formula & space group & theory & remark & Debye temperature from elastic wave velocities [K] & experiment \\
\hline
orthorhombic ordered GaAs$_{0.75}$Sb$_{0.25}$ & Amm2 & PBEsol & doubtful & 303.1 & - \\
hcp In & - & PBEsol & - & 85.32 & In (I4/mmm): Debye temperature = 109 K (0 K, calorimetric) \\
orthorhombic Ga$_4$P$_2$AsSb & Amm2 & PET-OMat-S (machine-learned potential) & - & 327.6 & - \\
MnP-type CoAs & - & r2SCAN & - & 460.1 & Debye temperature = 397 K (orthorhombic MnP-type, single crystal, calorimetric, heat capacity) \\
fcc Ni & - & LDA & - & 530.5 & Debye temperature = 441 K (calorimetric, limit at 0 K) \\
bct Sn & I4/mmm & PBE & - & 112.4 & Sn (I41/amd): Debye temperature = 200 K (compiled low-temperature limit) \\
CuAu-ordered In$_{0.5}$Al$_{0.5}$As & - & PBEsol & - & 293.6 & - \\
monoclinic In$_4$BAlAs$_5$P & Cm & PET-OMat-S (machine-learned potential) & - & 281.2 & - \\
tetragonal ordered Ge$_{0.125}$Si$_{0.875}$ & P$\bar{4}$m2 & r2SCAN & - & 599.1 & - \\
In5AlN4As2 & Cm & PET-OMAD-S (machine-learned potential) & - & 323.7 & - \\
In4P2AsSb & Cm & r2SCAN & - & 254.2 & - \\
tetragonal ordered ZnSe$_{0.5}$Te$_{0.5}$ & P$\bar{4}$m2 & PET-OMat-S (machine-learned potential) & - & 233.7 & - \\
tetragonal lithium vanadium niobium oxide (Li$_2$VNbO$_6$) & P4/m & PBEsol & - & 774.6 & - \\
tetragonal ScPb$_2$SbO$_6$ & P4/mmm & r²SCAN+rVV10 & - & 459.7 & - \\
rhombohedral HgPbSTe & R3m & LDA & - & 165.0 & - \\
cubic intermetallic TiMoCo$_2$ & Fm$\bar{3}$m & PBE & - & 411.8 & - \\
orthorhombic PdSe$_2$ & Pbca & rVV10 & - & 185.9 & - \\
CdZrO3 & R3c & PBEsol & - & 456.9 & - \\
orthorhombic InGaNAs & I2$_1$2$_1$2$_1$ & PBE+D3(BJ) & - & 316.3 & - \\
orthorhombic ordered Ga$_{0.5}$Al$_{0.5}$As & Pmn2$_1$ & MACE-MPA-0+D3(BJ) (machine-learned potential) & - & 332.9 & - \\
wurtzite BP & P6$_3$mc & LDA & - & 1081 & BP (F-43m): Debye temperature = 985 K \\
tetragonal Al2GaInP4 & No. 115 & r2SCAN & - & 440.2 & - \\
orthorhombic MoSiO$_4$ & Cmmm & SevenNet-0 (machine-learned potential) & - & 610.8 & - \\
wurtzite GaAs & - & PBEsol & - & 331.4 & GaAs (cubic, F-43m): Debye temperature = 344 K \\